Ta2O5 (Cm), +1.5% shear strain between [001] and [010]
functional: MACE-MPA-0 (machine-learned potential)
E_strained − E_unstrained: 0.457 meV/atom
shearing stress (τ): 0.747 GPa

Al2CHf4N (P-3m1), biaxial ε_∥ = -1.6%, (0001) plane
functional: PW91
near-Fermi-level density of states (DOS, window half-width ≈ 0.2 eV): 0.350 states/eV per atom

Si2GeSn (Pmm2), +4.5% shear strain between [100] and [001]
functional: PET-MAD-S 1.6 (machine-learned potential)
E_strained − E_unstrained: 7.586 meV/atom
shearing stress (τ): 2.223 GPa

HgLiP (F-43m), biaxial ε_∥ = +3%, (111) plane
functional: DFT (PBE)
lowest q = 0 optical phonon frequency ν_opt (minus sign if imaginary): 108.1 cm-1

B2NP (R3m)
functional: GFN1-xTB (tight binding)
hole conductivity effective mass (directional harmonic mean): 0.321 m0
polycrystalline shear modulus in the Voigt-Reuss-Hill approximation: 170.8 GPa
Young's modulus (Voigt–Reuss–Hill average): 404.6 GPa
c11: 412.3 GPa
c12: 83.90 GPa

ordered In0.75Ga0.25Sb (P3m1)
functional: PBE+D3(BJ)
remark: doubtful: it includes the strain energy of another functional's geometry
ΔE_f: -0.02 eV/atom

ordered Ge0.75Si0.25 (P3m1)
functional: DFT (r2SCAN)
lattice parameter a: 3.956 angstrom
unit cell dimension c: 12.99 angstrom
mass density: 4.641 g/cc
average nearest-neighbor distance ⟨d_NN⟩: 2.413 angstrom
d_min(Si–first shell): 2.391 angstrom
d_max from Si to its first coordination shell: 2.415 angstrom

AlSb (F-43m)
functional: MACE-MPA-0+D3(BJ) (machine-learned potential)
average volume per atom: 28.9 Å³ per atom
lab value: volume 28.86 Å³/atom (diffraction)

AlB4InMn4 (Cmmm), spin-restricted
functional: DFT (PBEsol)
average volume per atom: 9.6 Å³ per atom

rhombohedral graphite (carbon) (R-3m), initially R-3m, polymorph 2
functional: GFN1-xTB (tight binding)
bulk modulus: 181 GPa
lab value: C (diamond): bulk modulus 443 GPa (isothermal)

C14 Laves phase NbFe2 (P63/mmc), +2.25% shear strain between [0001] and [1-100]
functional: DFT (PBE)
computed electronic band gap: 0.00 eV

AsBrCd2 (P-6m2)
functional: revTPSS
near-Fermi-level density of states (DOS, window half-width ≈ 0.2 eV): 0.225 states/eV per atom
average Fermi velocity: 4.150 10⁵ m/s